With DFT (LDA), we obtain for CuGaSi2O6 (space group R3) (external pressure of 5 GPa) a theoretical band gap of 0.66 eV.

Calculations on Sr3B2O6 (space group R-3c) with hybrid DFT (HSE06) yield a theoretical band gap of 6.28 eV.

Calculations on ScAuTe2 (space group R-3m) with PET-MAD-S 1.6 (machine-learned potential) yield a formation energy of -0.71 eV/atom.

Calculations on Ta6CuP2 (space group P-62m) with PET-MAD-S 1.6 (machine-learned potential) (remark: doubtful: the cell is unstable against strain in DFT) yield an elastic constant C44 of 103.9 GPa, a Poisson's ratio (Hill average) of 0.299, a longitudinal speed of sound in a polycrystal of 4.859 km/s, a transverse speed of sound in a polycrystal of 2.601 km/s and an elastic Debye temperature of 344.6 K.

Calculations on rock-salt ScN (space group Fm-3m) (-0.75% (110) biaxial strain) with HSE12 yield a theoretical band gap of 1.15 eV. In experiments on unstrained ScN (Fm-3m), the band gap is 0.9 eV.

Calculations on Ti2Nb5 (space group C2/m) (on the lattice of Ti2Mo5) with DFT (r2SCAN) yield a density of states within about 0.2 eV of the Fermi level of 1.437 states/eV per atom.

Calculations on ordered Sn0.5Si0.5O2 (space group R3m) with MACE-MPA-0 (machine-learned potential) yield a highest zone-centre vibration of the computed cell of 1107 cm⁻¹.

Calculations on Li3CrO8 (space group I-42m) with PBEsol+DMFT yield a largest lasting moment of a d shell in the paramagnet of 1.096 μB and a largest instantaneous moment of a d shell of 1.825 μB.

Calculations on ordered Hg0.2Mg0.4Zn0.4Se0.2Te0.8 (space group Cm) with DFT (r2SCAN) yield a volume of 30.6 Å³/atom.

Calculations on AlB2-type HfB2 (uniaxial [0001] strain of +3%) with AM05 yield a theoretical band gap of 0.00 eV. As measured, unstrained HfB2 (P6/mmm) has a band gap of 0 eV (a metal, no gap).

With DFT-PBEsol, we obtain for MgV2B6 (space group P6/mmm) a bulk modulus of 245 GPa.

With DFT-PBEsol, we obtain for UCoGa5 (space group P4/mmm) a lowest optical phonon at the zone centre (negative if imaginary) of 104.7 cm⁻¹.

Calculations on Nb3SnS5Se3 (space group P3m1) (external pressure of 0.5 GPa) with r²SCAN+rVV10 yield a lattice constant a of 3.506 Å, a lattice constant c of 23.89 Å, a density of 5.187 g/cm³, a mean distance to the nearest neighbour of 2.541 Å, a shortest distance from S to its first shell of neighbours of 2.489 Å and a longest distance from S to its first shell of neighbours of 2.501 Å.

Calculations on SrAgPb (space group P-62m) with PET-MAD-S 1.6 (machine-learned potential) (remark: doubtful: it relaxed to a cell whose proportions differ from the given one's by over 8%) yield a formation energy of -0.43 eV/atom.

Calculations on C5H10N2NiO8 (space group P-1) with r²SCAN+rVV10 yield a volume of 9.1 Å³/atom. Measurements on it find a volume of 9.37 Å³/atom (200 K, diffraction).

Calculations on CsCl-type CdO (external pressure of 12 GPa) with r²SCAN+D3(BJ) yield a density of states within about 0.2 eV of the Fermi level of 0.188 states/eV per atom and a mean Fermi velocity of 1.587 10⁵ m/s.

Calculations on MnBGe (space group P2_1/m) with PET-OMat-S (machine-learned potential) yield a formation energy of -0.08 eV/atom.

Calculations on In3AuAl3Ge2 (space group P-62m) (+2.4% (10-10) biaxial strain) with DFT (r2SCAN) yield a density of states within about 0.2 eV of the Fermi level of 0.356 states/eV per atom and a mean in-plane stress, positive in tension of 2.515 GPa.

With SevenNet-l3i5 (machine-learned potential), we obtain for Ir3Si4 (space group C2/m) (remark: without LO-TO splitting) a highest zone-center phonon frequency of 426 cm-1.

Calculations on Li3GaN2 (space group Ia-3) (-3% (110) biaxial strain, out-of-plane dimension fixed) with hybrid DFT (HSE06) yield a theoretical smallest direct gap of 3.735 eV and a hole mass (harmonic mean over directions) of 0.714 m_e. Experiment gives unstrained Li3GaN2 (cubic, Ia-3) a band gap of 4.15 eV.

Calculations on ordered AlP0.5As0.5 (space group P-4m2) with PBEsol+D3(BJ) yield a lowest optical phonon at the zone centre (negative if imaginary) of 107.9 cm⁻¹.

With DFT-PBEsol, we obtain for Hg4LaZn (space group Pmma) a density of 12.21 g/cm³, a mean distance to the nearest neighbour of 2.835 Å, a lattice constant a of 7.835 Å, a lattice constant b of 4.449 Å, a lattice constant c of 7.856 Å and a mean distance from the Hg site to its first shell of neighbours of 3.181 Å.

Calculations on FeCo2Rh (space group I4/mmm) with PET-OMat-S (machine-learned potential) yield a bulk modulus of 118 GPa.

Calculations on FeCo5Zn2 (space group I4/mmm) with DFT (LDA) yield a formation energy of 0.00 eV/atom.

Calculations on ScAlTe3 (space group Cmc2_1) with TASK yield a hole mass (harmonic mean over directions) of 0.375 m_e.

With DFT (LDA), we obtain for BaSrPb2Te4 (space group P2/m) a hole mass (harmonic mean over directions) of 0.264 m_e.

Calculations on Ni4PtAl3 (space group P4/mmm) with BLYP yield a density of states within about 0.2 eV of the Fermi level of 0.424 states/eV per atom.

With HISS, we obtain for Pt10SnPb (space group Pmmm) a volume of 15.9 Å³/atom.

Calculations on Ga4PBi3 (space group R3m) with PET-MAD-S 1.6 (machine-learned potential) yield a bulk modulus of 47 GPa.

Calculations on Ta2PtSi2 (space group Immm) (on the lattice of Zr2PtSi2) with DFT-PBEsol yield a density of states within about 0.2 eV of the Fermi level of 0.344 states/eV per atom, a shear modulus (Hill average) of 68.08 GPa, a Young's modulus (Hill average) of 175.8 GPa, a Poisson's ratio (Hill average) of 0.291, a longitudinal speed of sound in a polycrystal of 4.341 km/s and a transverse speed of sound in a polycrystal of 2.358 km/s.

With HSE06+D3(BJ), we obtain for C8H6N2O2S4 (space group P-1) a theoretical band gap of 1.84 eV.

With evGW0@r²SCAN, we obtain for HgI (space group I4/mmm) (-3% biaxial strain in the (001) plane) a theoretical smallest direct gap of 3.083 eV.